Ru3Rh4Co (Amm2) / MS-PBEl (remark: doubtful: it includes the strain energy of another functional's geometry) / ΔE_f 0.09 eV/atom
Y2Cu3RhB4C2 (C222) / MACE-MPA-0 (machine-learned potential) / B_0 158 GPa
FeV2S4 (C2/m) / SevenNet-l3i5 (machine-learned potential) / B_0 51 GPa
Zr2CoSi2 (C2/m), +0.75% uniaxial strain along [001] / SevenNet-0 (machine-learned potential) / average volume per atom 16.1 Å³ per atom
SbTe (Fm-3m) / DFT-r2SCAN / ΔE_f 0.04 eV/atom
SiO2 (Ama2), at 16 GPa / DFT-HSE06 / theoretical direct band gap 8.546 eV; vs experimental value: SiO2 (P42/mnm) at ambient pressure: optical gap 8.75 eV (single crystal, 290 K, optical absorption threshold)
LiCrSe2 (P-3m1) / PBEsol+SOC / total magnetic moment per atom 0.75 μB/atom
CTe2 (P42/mnm) / rVV10 / theoretical direct band gap 0.969 eV
Mg3CoO6 (R-3) / PET-OMat-S (machine-learned potential) / frequency of the lowest Γ-point optical mode (negative values denote imaginary frequencies) 134.7 cm⁻¹
In3S4 (C2/m), on the lattice of Bi3S4 / rev-vdW-DF2 / theoretical band gap E_g 0.00 eV
Ba3CaPb2O9 (P-3m1) / DFT-PBEsol / density of states N(E) averaged over approximately E_F ± 0.4 eV 0.841 states/eV per atom
MgLa2CoAg (P4/mmm) / DFT-r2SCAN / ΔE_f -0.09 eV/atom
Ru5RhPt2 (P3m1) / DFT-PBEsol / density of states N(E) averaged over approximately E_F ± 0.2 eV 1.016 states/eV per atom
Hg2SiTe4 (P1) / DFT (LDA) (remark: doubtful: it includes the strain energy of another functional's geometry) / ΔE_f -0.04 eV/atom
wurtzite AlP, -1.5% biaxial strain in the (0001) plane / GFN1-xTB (tight binding) / strain energy 4.852 meV/atom / average of the two in-plane principal stresses (tension taken as positive) -2.487 GPa
Au2TeS (Cmc21) / DFT-HSE06 (remark: doubtful: it includes the strain energy of another functional's geometry) / ΔE_f 0.11 eV/atom
Fe2Ga2O5 (P-3m1), spins ferromagnetic / rVV10 / total magnetic moment per atom 0.91 μB/atom
CaCo2O3 (Cmmm) / DFT-r2SCAN / density of states N(E) averaged over approximately E_F ± 0.4 eV 0.533 states/eV per atom / spin polarisation of the electronic states near the Fermi level -54.32 % / max. atomic spin moment m_s 2.190 μ_B
MnTeS2 (R-3m) / DFT (LDA) / average volume per atom 18.5 Å³ per atom
Sc8VCu2 (C2/m) / MACE-MPA-0 (machine-learned potential) / isotropic shear modulus μ (Hill approximation) 28.24 GPa / E_Hill 74.23 GPa / Poisson's ratio from the Hill-averaged bulk and shear moduli 0.314 / v_L (polycrystal) 5.196 km s⁻¹ / polycrystalline shear wave velocity 2.704 km s⁻¹ / θ_D from the mean sound velocity 326.4 K
YInIr2O7 (Imma) / DFT-PBEsol / B_0 212 GPa
Co8NiPt (P3m1) / EAM (force field) (remark: without LO-TO splitting) / maximum zone-center phonon frequency (no LO-TO splitting) 317 cm⁻¹
KLiTlP (R3m) / PET-OMAD-S (machine-learned potential) / ΔE_f -0.36 eV/atom
La2Sb (I4/mmm) / DFT-PBEsol / average volume per atom 31.4 Å³ per atom; vs experimental value: volume 32.32 Å³/atom (diffraction)
La4Li4SiGe3 (C2), on the lattice of La4Zn4SiGe3 / DFT-PBEsol / density of states N(E) averaged over approximately E_F ± 0.4 eV 0.868 states/eV per atom
Mg5SSeTe3 (R3m) / r²SCANh / theoretical direct band gap 2.772 eV
PbZn2O3 (Immm), at 5 GPa / DD-RSH-CAM+SOC / theoretical band gap E_g 2.98 eV
Ni6AlSe2 (I4mm) / DFT-HSE06 (remark: doubtful: the average over energy may be far from the value at the Fermi level itself, and can even change the other way) / density of states N(E) averaged over approximately E_F ± 0.2 eV 0.268 states/eV per atom
KTlCa2Br6 (R3) / DFT-PBEsol / electron effective mass m* 0.74 m0
Mg3La3RuPd2 (P-62m) / WC / theoretical band gap E_g 0.00 eV
Ga7AlSe5S3 (P3m1), +1.5% biaxial strain in the (0001) plane / SOGGA / theoretical band gap E_g 0.93 eV
URhSn5 (P4/mmm) / PBEsol+SOC / total magnetic moment per atom 0.26 μB/atom